Compound; Symmetry; System; Method; Result; expt.
YBaNaF6; No. 143; -; DFT-r2SCAN; "mass density 4.72 g/cm^3; signed distance to the hull of all other phases (positive above) 46 meV/atom; cohesive energy E_c 5.42 eV/atom"; -
InCa3P3; No. 62; -; r²SCAN+rVV10; ΔH_f -1.17 eV/atom; -
Ce3S4; No. 220; -; DFT-r2SCAN; ΔH_f -2.40 eV/atom; formation enthalpy -2.4482 eV/atom (298 K)
Ag8Cd4Si4Te7Se8S; P1; -; DD-r²SCANH with spin-orbit coupling; calculated VBM–CBM gap 1.34 eV; -
InNiEr; No. 189; -; DFT-r2SCAN; incompressibility 98 GPa; -
InLa4Te3; No. 139; pair: In Te; PET-MAD, in a cluster expansion on structures that the potential relaxed and DFT didn't; "disordering temperature from a cluster expansion fitted to a machine-learning potential 490 K; temperature of complete disorder from a cluster expansion fitted to a machine-learned potential 550 K; antisite concentration at 1000 K from a cluster expansion fitted to a machine-learned potential 75 %; ordering energy ΔE_ord (CE trained on ML potential energies) 26 meV/atom"; -
Ga2CoMn; No. 123; -; DFT-r2SCAN; incompressibility 117 GPa; -
WC-type MoN; No. 187; -; DFT-r2SCAN; "shear modulus G 180 GPa; Young's modulus 465 GPa"; MoN (P63mc): shear modulus 190 GPa (ultrasonic sound velocities)
NbBi3La12O28; No. 10; spin-restricted; r²SCANh; mass density 6.82 g/cm^3; -
TiNiAs2; P-3m1; -; DFT-r2SCAN; "shear modulus G 72 GPa; Young's modulus 184 GPa"; -
Cu2InGaSe4; I-42m; -; DFT-HSE06; "calculated minimum direct band gap 0.83 eV; calculated SOC-corrected band gap 0.75 eV"; -
MgZrAu4; C2/m; -; DFT-r2SCAN; "mass density 13.73 g/cm^3; signed distance to the hull of all other phases (positive above) 30 meV/atom; cohesive energy E_c 4.10 eV/atom; DOS(E_F) 0.35 per eV per atom"; -
(112) Ti4Ca4O11 surface; No. 1; -; DFT-r2SCAN; surface formation energy 1.15 J m-2; -
monoclinic Lu2O3; C2/m; -; DFT-r2SCAN; "separation between the self-trapped electron level and the bottom of the conduction band 2.08 eV; energy gain on self-trapping of an excess electron 0.15 eV; Lu-centered electron polaron level depth 2.08 eV"; -
InAsSe; No. 12; -; r²SCAN+rVV10; incompressibility 32 GPa; -
La2C2F; No. 15; -; DFT-r2SCAN; "shear modulus G 27 GPa; Young's modulus 70 GPa"; -
Bi2Hf; No. 58; -; DFT-r2SCAN; ΔH_f -0.16 eV/atom; -
(110) TlGd surface; No. 123; -; DFT-r2SCAN; surface formation energy 0.87 J m-2; -
Pr2Ni3Ga; Imm2; -; DFT-r2SCAN; "mass density 7.48 g/cm^3; signed distance to the hull of all other phases (positive above) 28 meV/atom; DOS(E_F) 0.72 per eV per atom"; -
GaCd2CuTe4; No. 121; -; derived from HSE06, and from the study of doping limits (r²SCAN, against HSE06's band edges); separation of the n-type and p-type Fermi-level pinning energies 0.70 eV; -
α-TiY2O5; -; -; DFT-r2SCAN; "shear modulus G 72 GPa; Young's modulus 185 GPa"; -
Co5Fe4; No. 139; -; DFT-r2SCAN; magnetic moment per atom 2.32 μB/atom; -
Sn4TeS3; No. 6; -; r²SCAN+rVV10; incompressibility 31 GPa; -
Pm2SCl2; No. 166; -; rev-vdW-DF2; "mass density 5.09 g/cm^3; signed distance to the hull of all other phases (positive above) -20 meV/atom; DOS(E_F) 0.34 per eV per atom"; -